Crystal; Symmetry; System; Functional; Remark; Highest zone-center phonon frequency [cm⁻¹]; experiment
SiS2; Pna21; -; DFT (PBEsol); without LO-TO splitting; 562; SiS2 (bulk chain structure of edge-sharing tetrahedra, Ibam): highest zone-centre phonon = 630 cm⁻¹ (Raman)
AgTeF₆; Fm3̄m; +1.6% biaxial strain in the (111) plane; PET-MAD-S 1.6 (machine-learned potential); without LO-TO splitting; 452; -